First-principles data

PET-OMAD-S (machine-learned potential) predicts that Zr3CN2 (Cm) (remark: without LO-TO splitting) has a highest phonon wavenumber at q = 0 (without LO–TO splitting) of 562 cm^-1.

DFT (PBEsol) gives L12 Pd3Sn (Pm-3m) (+1.2% biaxial strain in the (001) plane) (remark: without LO-TO splitting) a highest phonon wavenumber at q = 0 (without LO–TO splitting) of 208 cm^-1.

r2SCAN meta-GGA gives LaY3Sb2Se2 (No. 6) (-1.5% biaxial strain in the (100) plane, other dimensions held) (remark: without LO-TO splitting) a highest phonon wavenumber at q = 0 (without LO–TO splitting) of 196 cm^-1.

rev-vdW-DF2 predicts that AuBr (aurous bromide) (No. 67) (remark: without LO-TO splitting) has a highest phonon wavenumber at q = 0 (without LO–TO splitting) of 226 cm^-1.

PET-OMat-S (machine-learned potential) gives In6AlAs7 (R3m) (remark: without LO-TO splitting) a highest phonon wavenumber at q = 0 (without LO–TO splitting) of 338 cm^-1.

PET-OMAD-S (machine-learned potential) gives W5Mo4 (No. 139) (remark: without LO-TO splitting) a highest phonon wavenumber at q = 0 (without LO–TO splitting) of 248 cm^-1.

PET-OMAD-S (machine-learned potential) predicts that KGaAsH (No. 156) (remark: without LO-TO splitting) has a highest phonon wavenumber at q = 0 (without LO–TO splitting) of 1542 cm^-1.

r2SCAN meta-GGA gives BeO (P63/m) (remark: without LO-TO splitting) a highest phonon wavenumber at q = 0 (without LO–TO splitting) of 1058 cm^-1. In experiments on BeO (bromellite, P63mc), the highest zone-centre phonon is 1097 cm⁻¹ (Raman).

HSE06 hybrid DFT predicts that Co2HfSi2 (No. 139) (-0.75% biaxial strain in the (100) plane) (remark: without LO-TO splitting) has a highest phonon wavenumber at q = 0 (without LO–TO splitting) of 547 cm^-1.

HSE06 hybrid DFT gives ScSnTe (No. 129) (+0.5% biaxial strain in the (001) plane) (remark: without LO-TO splitting) a highest phonon wavenumber at q = 0 (without LO–TO splitting) of 200 cm^-1.

DFT (PBEsol) predicts that GaBAsSb (Pmm2) (remark: without LO-TO splitting) has a highest phonon wavenumber at q = 0 (without LO–TO splitting) of 558 cm^-1.

r2SCAN meta-GGA gives VCo3Al2 (No. 123) (remark: without LO-TO splitting) a highest phonon wavenumber at q = 0 (without LO–TO splitting) of 363 cm^-1.

r2SCAN meta-GGA predicts that ZrTiSi2O8 (No. 21) (remark: without LO-TO splitting) has a highest phonon wavenumber at q = 0 (without LO–TO splitting) of 903 cm^-1.

DFT (PBEsol) gives Lu3C2 (P-3m1) (remark: without LO-TO splitting) a highest phonon wavenumber at q = 0 (without LO–TO splitting) of 540 cm^-1.

r2SCAN meta-GGA predicts that NaSe2F2 (No. 12) (remark: without LO-TO splitting) has a highest phonon wavenumber at q = 0 (without LO–TO splitting) of 413 cm^-1.

rVV10 gives TiZrSSe3 (P3m1) (on the lattice of TiPtSSe3) (remark: without LO-TO splitting) a highest phonon wavenumber at q = 0 (without LO–TO splitting) of 324 cm^-1.

r2SCAN meta-GGA gives ZrGe (zirconium monogermanide) (No. 63) (remark: without LO-TO splitting) a highest phonon wavenumber at q = 0 (without LO–TO splitting) of 251 cm^-1.

PET-OMat-S (machine-learned potential) gives Ni5Sn (No. 12) (remark: without LO-TO splitting) a highest phonon wavenumber at q = 0 (without LO–TO splitting) of 278 cm^-1.

r2SCAN meta-GGA gives AgCuPS4 (No. 82) (-3% biaxial strain in the (001) plane) (remark: without LO-TO splitting) a highest phonon wavenumber at q = 0 (without LO–TO splitting) of 529 cm^-1.

HSE06 hybrid DFT predicts that Cs2TiF4Cl2 (No. 12) (at 2 GPa) (remark: without LO-TO splitting) has a highest phonon wavenumber at q = 0 (without LO–TO splitting) of 596 cm^-1.

DFT (PBEsol) predicts that NiPt5Cu4Ga2 (No. 12) (at 4 GPa) (remark: without LO-TO splitting) has a highest phonon wavenumber at q = 0 (without LO–TO splitting) of 253 cm^-1.

EAM (force field) predicts that β′-TiNi2Al (remark: without LO-TO splitting) has a highest phonon wavenumber at q = 0 (without LO–TO splitting) of 261 cm^-1.

HSE06 hybrid DFT predicts that SrVNO2 (Ima2) (on the lattice of SrNbNO2) (remark: without LO-TO splitting) has a highest phonon wavenumber at q = 0 (without LO–TO splitting) of 990 cm^-1.

SevenNet-l3i5 (machine-learned potential) predicts that Li2CuGaF6 (No. 12) (remark: without LO-TO splitting) has a highest phonon wavenumber at q = 0 (without LO–TO splitting) of 516 cm^-1.

PET-OMat-S (machine-learned potential) predicts that In2Al2P3As (R3m) (remark: without LO-TO splitting) has a highest phonon wavenumber at q = 0 (without LO–TO splitting) of 424 cm^-1.

Stillinger-Weber (force field) gives HgZnS2 (No. 33) (remark: without LO-TO splitting) a highest phonon wavenumber at q = 0 (without LO–TO splitting) of 443 cm^-1.

MACE-MPA-0 (machine-learned potential) gives Ca4Ni (No. 221) (remark: without LO-TO splitting) a highest phonon wavenumber at q = 0 (without LO–TO splitting) of 197 cm^-1.

DFT (PBEsol) gives RhAl3 (No. 223) (remark: without LO-TO splitting) a highest phonon wavenumber at q = 0 (without LO–TO splitting) of 576 cm^-1.

DFT (PBEsol) predicts that Co4Cu5 (No. 139) (remark: without LO-TO splitting) has a highest phonon wavenumber at q = 0 (without LO–TO splitting) of 263 cm^-1.

DFT (PBEsol) predicts that Cu2ZnGeS2Te2 (No. 42) (at 4 GPa) (remark: without LO-TO splitting) has a highest phonon wavenumber at q = 0 (without LO–TO splitting) of 332 cm^-1.

r2SCAN meta-GGA gives NaBaAgSnS4 (I-4) (at 2 GPa) (remark: without LO-TO splitting) a highest phonon wavenumber at q = 0 (without LO–TO splitting) of 361 cm^-1.

HSE06 hybrid DFT predicts that zincblende boron monophosphide (No. 216) (-0.8% uniaxial strain along [001]) (remark: without LO-TO splitting) has a highest phonon wavenumber at q = 0 (without LO–TO splitting) of 847 cm^-1. Experiment gives unstrained BP (zinc blende, F-43m) a highest zone-centre phonon of 794 cm⁻¹ (300 K, Raman scattering).